Within DFT (PBE), CdMn$_3$Se$_4$ [P3m1, No. 156] (+0.8% isotropic strain within the (0001) plane) is found to have an atomic volume of 27.1 Å³ per atom.
ReSSe [P3m1, No. 156] was studied in PBE+D3(BJ), where its atomic volume equals 17.8 Å³ per atom.
Within DFT (PBE), CoAgAlSb [Pmn2$_1$, No. 31] is found to have an atomic volume of 17.2 Å³ per atom.
Within PBE+D3(BJ), hexagonal CuSe is found to have an atomic volume of 19.7 Å³ per atom. In the lab, it shows a volume of 19.31 Å³/atom (diffraction).
Within SevenNet-0 (machine-learned potential), Hf$_2$V [P$\bar{6}$m2, No. 187] is found to have an atomic volume of 19.5 Å³ per atom.
Within DFT (PBE), Sr$_2$Ca$_2$Sb$_2$O [Imm2, No. 44] is found to have an atomic volume of 28.8 Å³ per atom.
Sr$_2$RuFeO$_6$ [P4/mmm, No. 123] (+1.5% [110] uniaxial strain) was studied in MACE-MPA-0 (machine-learned potential), where its atomic volume equals 12.6 Å³ per atom.
Within vdW-DF, TiReS$_4$ [P$\bar{6}$m2, No. 187] is found to have an atomic volume of 20.2 Å³ per atom.
Within PET-OMat-S (machine-learned potential), SnSiGe2 [P3m1] is found to have an atomic volume of 26.0 Å³ per atom.
HfMoO$_5$ [Pm, No. 6] (+0.75% isotropic strain within the (001) plane) was studied in DFT (PBEsol), where its atomic volume equals 13.6 Å³ per atom.
Within DFT (PBEsol), Hg2STe [P3m1] is found to have an atomic volume of 29.9 Å³ per atom.
Within WC, dhcp Al is found to have an atomic volume of 16.4 Å³ per atom. Experimentally, Al (Fm-3m) has a volume of 16.41 Å³/atom (diffraction).
Tl [P6$_3$/mmc, No. 194] was studied in SevenNet-0 (machine-learned potential), where its atomic volume equals 31.4 Å³ per atom. In experiments on it, the volume is 28.04 Å³/atom (5 K, diffraction).
Within rVV10, Cd$_2$TeSe [P4mm, No. 99] is found to have an atomic volume of 28.4 Å³ per atom.
Within PET-OMat-S (machine-learned potential), HfTiV$_2$O$_8$ [Imm2, No. 44] (+1.6% isotropic strain within the (001) plane) is found to have an atomic volume of 11.2 Å³ per atom.
Sc2InGaN4 [Pmm2] was studied in PET-OMAD-S (machine-learned potential), where its atomic volume equals 11.1 Å³ per atom.
SrPbCuO3 [Imm2] was studied in DFT (PBEsol), where its atomic volume equals 14.5 Å³ per atom.
TiMo [Cmmm, No. 65] (+2% [001] uniaxial strain) was studied in DFT-LDA, where its atomic volume equals 15.1 Å³ per atom.
cubic BaTiO3 [Pm-3m] was studied in PET-MAD-S 1.6 (machine-learned potential), where its atomic volume equals 12.7 Å³ per atom. When BaTiO3 (Pm-3m) is measured, the volume is 12.89 Å³/atom (diffraction).
SrGa$_2$ [P6/mmm, No. 191] was studied in DFT (PBE), where its atomic volume equals 26.5 Å³ per atom.
SrFeNO2 [P4/mmm] (-2% biaxial strain in the (001) plane) was studied in SevenNet-0 (machine-learned potential), where its atomic volume equals 11.5 Å³ per atom.
Within MACE-MPA-0 (machine-learned potential), KLaHf$_2$O$_6$ [Amm2, No. 38] is found to have an atomic volume of 14.1 Å³ per atom.
Within PET-MAD-S 1.6 (machine-learned potential), SnGe$_9$ [Imm2, No. 44] (+0.8% [001] uniaxial strain) is found to have an atomic volume of 24.2 Å³ per atom.
Within DFT (PBEsol), Sr$_2$NbTiO$_6$ [P4/mmm, No. 123] is found to have an atomic volume of 12.6 Å³ per atom.